Sn2Si3CGe4 (Imm2)
functional: PET-OMAD-S (machine-learned potential)
remark: without LO-TO splitting
highest phonon wavenumber at q = 0 (without LO–TO splitting): 500 cm^-1

PbCa2O4 (Pbam)
functional: MACE-MPA-0 (machine-learned potential)
heat of formation: -2.30 eV/atom

CrTaN2 (P-3m1)
functional: PBE
DOS near EF (about ±0.2 eV): 0.621 states/eV per atom
⟨vF⟩: 2.853 10⁵ m/s
electron spin polarization in an energy window around EF: 9.32 %
highest spin magnetic moment among all atomic sites: 1.367 μ_B

tetragonal BaTiO3 (P4mm)
functional: rSCAN
computed bandgap energy: 2.27 eV
experiment: band gap = 3.3 eV (n-type)

ZrTiO4 (P-421m)
functional: PBE
D_calc: 4.736 g/cc
avg. NN distance rNN: 1.987 Å
lattice parameter a: 4.775 Å
c-axis lattice parameter: 6.247 Å
average distance from the Zr site to its 6 nearest neighbors: 2.104 Å
experiment: ZrTiO4 (orthorhombic, Pbcn): density = 5.15 g/cm³ (theoretical density from unit cell)

MgInAlO4 (R3m), +0.8% biaxial strain in the (0001) plane
functional: MACE-MPA-0 (machine-learned potential)
energy difference ΔE with respect to the unstrained lattice: 1.220 meV/atom
⟨σ∥⟩ (tension positive): 2.088 GPa

beta-PbF2, +3% shear strain between [110] and [001]
functional: PBE
computed minimum direct band gap: 4.560 eV
experiment: unstrained PbF2 (CaF2 type, Fm-3m): band gap = 5.0 eV (approximate)

CuAu-ordered GaAlN2 (P-4m2)
functional: GW (G0W0 from PBEsol)
computed minimum direct band gap: 4.511 eV

NbTaLi2O6 (R3), +0.8% biaxial strain in the (0001) plane
functional: AM05
volume per atom: 10.8 A^3/atom

IrWO6 (P4/mmm)
functional: r2SCAN
volume per atom: 13.5 A^3/atom

Ba3Ti2SnO9 (Cmmm), -1.2% uniaxial strain along [100]
functional: r2SCAN
lattice parameter a: 5.640 Å
b-axis lattice constant: 17.16 Å
c-axis lattice parameter: 4.064 Å
D_calc: 6.507 g/cc
avg. NN distance rNN: 2.150 Å
d_min(Ba–first shell): 2.780 Å

CrAgSeTe (R3m), +3% biaxial strain in the (0001) plane
functional: optB88-vdW
DOS near EF (about ±0.2 eV): 0.499 states/eV per atom
⟨vF⟩: 3.110 10⁵ m/s
electron spin polarization in an energy window around EF: 99.76 %
highest spin magnetic moment among all atomic sites: 3.203 μ_B
energy difference ΔE with respect to the unstrained lattice: 10.11 meV/atom
⟨σ∥⟩ (tension positive): 1.972 GPa

MoSeTe (R3m), +2.4% biaxial strain in the (0001) plane
functional: LDA
volume per atom: 22.6 A^3/atom

PbSiAs2 (R3m)
functional: PET-OMAD-S (machine-learned potential)
remark: doubtful: it includes the strain energy of another functional's geometry
heat of formation: 0.10 eV/atom

ZnCdTe2 (P3m1)
functional: LDA
volume per atom: 29.6 A^3/atom

Au5HBr4 (I4/mmm)
functional: LDA
volume per atom: 23.8 A^3/atom

HfSiC2 (P3m1)
functional: PBEsol
lattice parameter a: 3.299 Å
c-axis lattice parameter: 11.08 Å
D_calc: 7.337 g/cc
avg. NN distance rNN: 1.984 Å

InSbSeTe2, sheet
functional: PBEsol
computed minimum direct band gap: 0.915 eV

VAlCr2Se6 (R3)
functional: MACE-MPA-0 (machine-learned potential)
Hill shear modulus: 36.41 GPa
isotropic Young's modulus in the Voigt–Reuss–Hill (VRH) scheme: 88.68 GPa
C11: 112.8 GPa
C12: 33.71 GPa
C13: 25.93 GPa
C33: 81.67 GPa

Mn2YO4 (C2/c)
functional: PBE
remark: not the ground state
computed bandgap energy: 0.71 eV

TiLi2O3 (Immm), +1.12% shear strain between [001] and [100]
functional: rigid-ion Morse (force field)
energy difference ΔE with respect to the unstrained lattice: 0.137 meV/atom
shearing stress: 0.442 GPa

4H-SiC (P6_3mc)
functional: PBE
remark: without LO-TO splitting
highest phonon wavenumber at q = 0 (without LO–TO splitting): 894 cm^-1
experiment: SiC (3-layer polytype, F-43m): highest zone-centre phonon = 795 cm⁻¹ (Raman)

Hg2LaMg (Fm-3m), -1% uniaxial strain along [110]
functional: PBE
volume per atom: 25.7 A^3/atom

In4Se3S (P-6m2)
functional: PET-OMAD-S+D3(BJ) (machine-learned potential)
incompressibility: 36 GPa

AuAsPF (P3m1), on the lattice of AuSbPF
functional: PBEsol+D3(BJ)
DOS near EF (about ±0.2 eV): 0.649 states/eV per atom
⟨vF⟩: 3.144 10⁵ m/s

AlLi2Ti (Fm-3m)
functional: PBEsol
volume per atom: 14.5 A^3/atom

MnBiSbTe4, sheet
functional: LDA (VWN)
computed bandgap energy: 0.46 eV

Te (Pbam), at 4 GPa
functional: WC
remark: doubtful: it includes the strain energy of another functional's geometry
enthalpy relative to the Pm-3m phase: 3.36 meV/atom

In2SeS (P3m1), at 4.5 GPa
functional: rev-vdW-DF2
volume per atom: 25.6 A^3/atom

AlIn2Sb3 (I-4m2), on the lattice of In2GaSb3
functional: PBEsol
computed bandgap energy: 0.22 eV

AgCo4Rh (P-6), +3% biaxial strain in the (10-10) plane
functional: PBE
volume per atom: 13.2 A^3/atom

ZnNaAs (P4/nmm)
functional: revPBE
volume per atom: 21.6 A^3/atom